Li3BiS3 (R3c), Pb substituting for Bi, 25% Pb
functional: DFT-PBEsol
lattice parameter a: 10.78 Å
c lattice constant: 7.968 Å
mean dopant-site bond length (CN = 3): 2.626 Å
change in cell volume per atom: 0.063 %

rhombohedral BTO
functional: DFT-PBE
lattice parameter a: 5.749 Å
c lattice constant: 7.097 Å
volumetric mass density: 5.719 g cm⁻³
nearest-neighbor distance averaged over all atoms: 2.058 Å
average bond length from Ti to its 3 closest atoms: 1.872 Å
lab value: a = 5.657, c = 6.957 Å (diffraction); BaTiO3 (perovskite, P4mm): density = 6.02 g/cm³

ordered Hf$_{0.5}$Ti$_{0.5}$N (P4/mmm), hafnium-site niobium, 1 in 8
functional: DFT-r2SCAN
lattice parameter a: 3.108 Å
c lattice constant: 4.385 Å
mean dopant-site bond length (CN = 6): 2.221 Å
change in cell volume per atom: -0.446 %

SnBiSbTe4 (R3m)
functional: rev-vdW-DF2
lattice parameter a: 4.407 Å
c lattice constant: 41.57 Å
volumetric mass density: 6.840 g cm⁻³
nearest-neighbor distance averaged over all atoms: 3.103 Å
average interlayer spacing: 13.86 Å

C15 Co$_2$Ti (Fd$\bar{3}$m), cobalt-site palladium, 1 in 16
functional: DFT-PBEsol
lattice parameter a: 6.600 Å
mean dopant-site bond length (CN = 6): 2.418 Å
change in cell volume per atom: 2.162 %

GeBiSbTe4 (R3m)
functional: r2SCAN+rVV10
lattice parameter a: 4.297 Å
c lattice constant: 41.79 Å
volumetric mass density: 6.810 g cm⁻³
nearest-neighbor distance averaged over all atoms: 3.008 Å
average interlayer spacing: 13.93 Å

Al$_5$PtW$_2$ (P4/mmm), aluminum-site gallium (next to 8 Al and 4 W), 1 in 20
functional: DFT-PBEsol
lattice parameter a: 3.834 Å
c lattice constant: 8.191 Å
mean dopant-site bond length (CN = 12): 2.807 Å
change in cell volume per atom: 0.116 %

ZnInAlO4 (Imma), Cd substituting for In, 1 in 4
functional: DFT-r2SCAN
lattice parameter a: 5.919 Å
b-axis length: 6.108 Å
c lattice constant: 8.588 Å
mean dopant-site bond length (CN = 6): 2.193 Å
change in cell volume per atom: 0.267 %

ordered Sn$_{0.125}$Si$_{0.375}$Ge$_{0.5}$ (P3m1)
functional: DFT-PBE
lattice parameter a: 4.058 Å
c lattice constant: 13.38 Å

MoSeTe (Pm)
functional: r2SCAN+D3(BJ)
lattice parameter a: 6.138 Å
b-axis length: 3.381 Å
c lattice constant: 13.49 Å

Ti (titanium) (P6/mmm), substitutional vanadium dopant (11-fold site), 1 in 36
functional: DFT (LDA)
lattice parameter a: 4.448 Å
c lattice constant: 2.759 Å
mean dopant-site bond length (CN = 11): 2.767 Å
change in cell volume per atom: -0.552 %

Cu$_2$Ru$_3$Mo (P$\bar{6}$m2)
functional: DFT-r2SCAN
lattice parameter a: 2.706 Å
c lattice constant: 12.79 Å